Calculated properties

## FeNi3 (Pnma)
r²SCAN results
magnetization M: 1.3 μ_B/atom
experiment: FeNi3 (Pm-3m): saturation moment per atom = 1.183 μB (magnetic induction)

## NiAs-type CoSe (P63/mmc)
r²SCAN results
magnetization M: 0.7 μ_B/atom